| formula | space group | expt. | functional | result |
|---|---|---|---|---|
| CaMg2Bi2 | P-3m1, #164 | - | r²SCAN shifted to the HSE06 gap + spin-orbit coupling | refractive index at 589 nm (across c) 4.30; refractive index at 589 nm (along c) 4.45 |
| ordered Cd0.5Zn0.5O | P3m1, #156 | - | r²SCAN shifted to the HSE06 gap | refractive index at 589 nm (across c) 2.36; refractive index at 589 nm (along c) 2.48 |
| C15H12AuNO2 | P-1, #2 | - | r²SCAN+rVV10 shifted to the HSE06 gap | refractive index at 589 nm (nearly perpendicular to the ac plane) 1.69; refractive index at 589 nm (at 32° from a) 1.93; refractive index at 589 nm (at 34° from c) 2.28 |
| K2TeOF4 | Cmcm, #63 | - | r²SCAN shifted to the HSE06 gap | refractive index at 589 nm (along a) 1.59; refractive index at 589 nm (along b) 1.57; refractive index at 589 nm (along c) 1.59 |
| C7H5Cl5OTi | P-1, #2 | - | r²SCAN+rVV10 shifted to the HSE06 gap | refractive index at 589 nm (at 32° from c) 1.83; refractive index at 589 nm (at 9° from a) 2.08; refractive index at 589 nm (at 56° from b) 2.17 |
| NaBeInF4 | P2_1/m, #11 | - | r²SCAN+rVV10 shifted to the HSE06 gap | refractive index at 589 nm (at 38° from c) 1.64; refractive index at 589 nm (at 48° from a) 1.77; refractive index at 589 nm (along b) 1.87 |
| C12H16N3O2 | C2/c, #15 | - | r²SCAN+rVV10 shifted to the HSE06 gap | refractive index at 589 nm (at 37° from c) 1.55; refractive index at 589 nm (along b) 1.83; refractive index at 589 nm (at 53° from a) 2.06 |
| Li2AgBiCl6 | R3 | - | r²SCAN shifted to the HSE06 gap | refractive index at 589 nm (across c) 2.01; refractive index at 589 nm (along c) 1.98 |
| CaBiGaO4 | Cmcm, #63 | - | r²SCAN shifted to the HSE06 gap + spin-orbit coupling | refractive index at 589 nm (along a) 2.17; refractive index at 589 nm (along b) 2.28; refractive index at 589 nm (along c) 2.38 |
| ordered K2Sn0.5Si0.5Se3 | P1, #1 | - | r²SCAN+rVV10 shifted to the HSE06 gap | refractive index at 589 nm (at 17° from a) 2.13; refractive index at 589 nm (at 37° from c) 2.27; refractive index at 589 nm (at 35° from b) 2.28 |
| ordered PbZr0.5Ti0.5O3 | Cm, #8 | PbZr0.5Ti0.5O3 (alloy, P4mm): refractive index = 2.54 (film, ellipsometry at 633 nm) | r²SCAN shifted to the HSE06 gap | refractive index at 589 nm (at 12° from a) 2.37; refractive index at 589 nm (at 12° from c) 2.45; refractive index at 589 nm (along b) 2.49 |
| C15H18INO | P-1 | - | r²SCAN+rVV10 shifted to the HSE06 gap | refractive index at 589 nm (at 45° from c) 1.66; refractive index at 589 nm (at 15° from a) 1.86; refractive index at 589 nm (at 30° from b) 1.93 |
| CrTi2F9 | C2, #5 | - | r²SCAN+U shifted to the HSE06 gap | refractive index at 589 nm (along b) 1.55; refractive index at 589 nm (at 42° from c) 1.55; refractive index at 589 nm (at 42° from a) 1.60 |
| LiUI4Cl2 | C2, #5 | - | r²SCAN+rVV10 shifted to the HSE06 gap | refractive index at 589 nm (at 35° from a) 2.17; refractive index at 589 nm (along b) 2.73; refractive index at 589 nm (at 50° from c) 2.93 |
| Ba2VN3 | Cmce | - | r²SCAN shifted to the HSE06 gap | refractive index at 589 nm (along a) 2.77; refractive index at 589 nm (along b) 2.76; refractive index at 589 nm (along c) 2.82 |
| AuScSnS3 | Pnma | - | r²SCAN shifted to the HSE06 gap | refractive index at 589 nm (along a) 4.38; refractive index at 589 nm (along b) 3.60; refractive index at 589 nm (along c) 4.11 |
| CaCrO4·H2O | Pbca, #61 | - | r²SCAN shifted to the HSE06 gap | refractive index at 589 nm (along a) 2.00; refractive index at 589 nm (along b) 1.97; refractive index at 589 nm (along c) 2.04 |
| BaSrTaN3 | C2/c | - | r²SCAN shifted to the HSE06 gap | refractive index at 589 nm (nearly perpendicular to the bc plane) 2.57; refractive index at 589 nm (along b) 2.63; refractive index at 589 nm (at 8° from c) 2.81 |
| C2H5K2NO5S2 | P2_1/c, #14 | - | r²SCAN+rVV10 shifted to the HSE06 gap | refractive index at 589 nm (at 43° from c) 1.63; refractive index at 589 nm (at 37° from a) 1.65; refractive index at 589 nm (along b) 1.75 |
| Cu3VTe2S2 | Cmm2 | - | r²SCAN shifted to the HSE06 gap | refractive index at 589 nm (along a) 4.84; refractive index at 589 nm (along b) 4.20; refractive index at 589 nm (along c) 4.46 |
| SeOF2 | Pca2_1, #29 | - | r²SCAN+rVV10 shifted to the HSE06 gap | refractive index at 589 nm (along a) 1.73; refractive index at 589 nm (along b) 1.71; refractive index at 589 nm (along c) 1.70 |
| HgUI6 | P-1, #2 | - | r²SCAN+rVV10 shifted to the HSE06 gap | refractive index at 589 nm (at 58° from a) 2.21; refractive index at 589 nm (at 31° from c) 2.36; refractive index at 589 nm (at 44° from a) 2.55 |
| SrZrN2 | P4/nmm, #129 | - | r²SCAN shifted to the HSE06 gap | refractive index at 589 nm (across c) 2.61; refractive index at 589 nm (along c) 2.68 |
| Rb2CeErSe4 | P2/m, #10 | - | r²SCAN+rVV10 shifted to the HSE06 gap | refractive index at 589 nm (perpendicular to the ab plane) 2.09; refractive index at 589 nm (along b) 2.19; refractive index at 589 nm (along a) 2.20 |
| Cu2CoF6 | C2/m, #12 | - | r²SCAN+U shifted to the HSE06 gap | refractive index at 589 nm (at 27° from a) 1.50; refractive index at 589 nm (at 59° from c) 1.61; refractive index at 589 nm (along b) 1.72 |
| Ca2(CN2)F2 | P-3m1, #164 | - | r²SCAN shifted to the HSE06 gap | refractive index at 589 nm (across c) 1.57; refractive index at 589 nm (along c) 1.94 |
| Cs2US2F2 | C2/m | - | r²SCAN+rVV10 shifted to the HSE06 gap | refractive index at 589 nm (at 13° from a) 1.76; refractive index at 589 nm (at 16° from c) 1.91; refractive index at 589 nm (along b) 2.08 |
| K3MnO4 | I-42m, #121 | - | r²SCAN+U shifted to the HSE06 gap | refractive index at 589 nm (across c) 1.76; refractive index at 589 nm (along c) 1.75 |
| Sr3Ni2O5 | Immm | - | r²SCAN+U shifted to the HSE06 gap | refractive index at 589 nm (along a) 2.03; refractive index at 589 nm (along b) 2.29; refractive index at 589 nm (along c) 2.28 |
| TlGaMo2O8 | P-3m1, #164 | - | r²SCAN shifted to the HSE06 gap | refractive index at 589 nm (across c) 1.99; refractive index at 589 nm (along c) 2.02 |
| KSn3Cl7 | C2/m, #12 | - | r²SCAN+rVV10 shifted to the HSE06 gap | refractive index at 589 nm (at 17° from c) 2.18; refractive index at 589 nm (at 35° from a) 2.25; refractive index at 589 nm (along b) 2.37 |
| Tl3ScPu2S6 | C2/m, #12 | - | r²SCAN+rVV10 shifted to the HSE06 gap | refractive index at 589 nm (perpendicular to the ab plane) 2.76; refractive index at 589 nm (along a) 2.87; refractive index at 589 nm (along b) 2.94 |